Computed values

With DFT-PBE, we obtain for Au3Cu3Sn2 in Pmm2 a density of states within about 0.2 eV of the Fermi level of 0.262 states/eV per atom.
With DFT-PBEsol, we obtain for HfZr3O8 in P4/mmm (at 5 GPa) a lattice constant a of 3.552 Å, a lattice constant c of 10.05 Å, a density of 7.596 g/cm³ and a mean distance to the nearest neighbour of 2.173 Å.
With DFT-PBEsol, we obtain for MnPtBi in P4_2/mmc a magnetic moment of 1.5 μB per atom.
Calculations on TaNbN2 in Imm2 with DFT-PBEsol yield a volume of 11 Å³ per atom.
Calculations on K5SeCl3 in P-62m with DFT (LDA) yield a volume of 40 Å³ per atom.
Calculations on Sb2FeGaO6 in R3 with DFT-PBE (remark: doubtful) yield a hole mass (harmonic mean over directions) of 2.112 m_e.
Calculations on Ta2NbWO8 in C2/m (+1.2% biaxial strain in the (001) plane) with DFT-PBE yield a lattice constant a of 10.08 Å, a lattice constant b of 5.766 Å, a lattice constant c of 4.907 Å, a density of 8.930 g/cm³, a mean distance to the nearest neighbour of 2.022 Å and a shortest distance from Nb to its first shell of neighbours of 2.040 Å.
Calculations on CdHg5Se6 in C2 with PET-OMat-S (machine-learned potential) yield a volume of 29 Å³ per atom.
With DFT-PBEsol, we obtain for zeta-Nb2O5 (+0.8% uniaxial strain along [010]) an energy relative to the unstrained cell of 0.348 meV/atom and a uniaxial stress, positive in tension of 1.170 GPa.
Calculations on Li2Zn2AlSb in R3m (-1% uniaxial strain along [0001]) with rev-vdW-DF2 yield a density of states within about 0.2 eV of the Fermi level of 0.256 states/eV per atom.
Calculations on GaAlO3 in Pmn21 (+0.5% biaxial strain in the (001) plane) with DFT-PBEsol (remark: doubtful) yield a hole mass (harmonic mean over directions) of 2.468 m_e.
Measurements on unstrained ZnIn2Se4 (defect chalcopyrite, I-4) find a band gap of 1.82 eV (photoelectric). With DFT-PBEsol, we obtain for ZnIn2Se4 in I-4 (-2% biaxial strain in the (001) plane) a computed band gap of 0.8 eV.
Calculations on Sr2TiNbO6 in P4/mmm (-1% biaxial strain in the (001) plane) with DFT-PBE yield a volume of 13 Å³ per atom.
In the lab, Al (Fm-3m) shows a volume of 16.41 Å³/atom (diffraction). With PET-MAD-S 1.6 (machine-learned potential), we obtain for dhcp Al in P6_3/mmc a volume of 16 Å³ per atom.
With DFT-PBEsol, we obtain for MnCdTe2 in R3m (at 2 GPa) (remark: not the ground state) a change in volume of -4.220 %.
Calculations on PbGeO2 in Pnma (on the lattice of CdGeO2) with GLLB-SC yield a computed smallest direct gap of 2.217 eV.
With DFT-PBEsol, we obtain for NiCu2Al in P2/m (+1.2% biaxial strain in the (010) plane) a lattice constant a of 4.221 Å, a lattice constant b of 2.672 Å, a lattice constant c of 4.347 Å, a density of 7.441 g/cm³, a mean distance to the nearest neighbour of 2.498 Å and a shortest distance from Cu to its first shell of neighbours of 2.498 Å.
With DFT-PBEsol, we obtain for La3RuAl2O9 in Cmmm a volume of 11 Å³ per atom.
Calculations on LaNi4Cu in P-6m2 (+1.5% uniaxial strain along [0001], other dimensions held) with DFT (LDA) yield a density of states within about 0.2 eV of the Fermi level of 1.010 states/eV per atom and a largest spin moment on one atom of 0.000 μB.
Calculations on Zn2SnGeO6 in R3 (+1% biaxial strain in the (0001) plane) with SevenNet-0 (machine-learned potential) yield a volume of 11 Å³ per atom.
Measurements on InSbSe3 (α, orthorhombic) at ambient pressure find a density of 6.16 g/cm³. Calculations on InSbSe3 in Cm (at 0.5 GPa) with DFT-PBEsol yield a lattice constant a of 12.12 Å, a lattice constant b of 3.971 Å, a lattice constant c of 6.998 Å, a density of 4.994 g/cm³, a mean distance to the nearest neighbour of 2.575 Å and a mean distance from the Se site to its first shell of neighbours of 2.629 Å.
With DFT-PBEsol, we obtain for a freestanding sheet of CdSn3O4 (+2% uniaxial strain in its plane, at right angles to a shortest lattice vector) a computed smallest direct gap of 1.804 eV.
Calculations on ZnFeSe2 in P-4m2 (+2% uniaxial strain along [001]) with rev-vdW-DF2 yield a volume of 21 Å³ per atom.
Calculations on CuInSn2P4 in I-4 with DFT-PBEsol yield a computed band gap of 0.2 eV.
With PET-OMAD-S (machine-learned potential), we obtain for Cs2LiSbI6 in Fm-3m (at 1.5 GPa) (remark: without LO-TO splitting) a highest zone-center phonon of 250 cm⁻¹.
Calculations on Hf3ZrO8 in Amm2 (+1% uniaxial strain along [001]) with DFT-PBEsol yield an energy relative to the unstrained cell of 0.907 meV/atom and a uniaxial stress, positive in tension of 2.982 GPa.
Calculations on W3Ge2Si4 in Fmm2 (+2.4% uniaxial strain along [010]) with SevenNet-l3i5 (machine-learned potential) yield an energy relative to the unstrained cell of 7.317 meV/atom and a uniaxial stress, positive in tension of 6.765 GPa.
Calculations on BaSr2Sn3O9 in P4/mmm (+0.8% uniaxial strain along [110]) with DFT-PBEsol yield a volume of 14 Å³ per atom.
Calculations on In3Al5N8 in P3m1 with PET-MAD-S 1.6 (machine-learned potential) yield a formation energy of -1.0 eV per atom.
Calculations on InGaAlN3 in P3m1 with rSCAN yield a hole mass (harmonic mean over directions) of 0.608 m_e.
With GFN1-xTB (tight binding), we obtain for InGa5PAs5 in Cm an elastic Debye temperature of 280.2 K.
With DFT-PBEsol, we obtain for SnSiO4 in Cmmm an electron effective mass of 0.24 electron masses.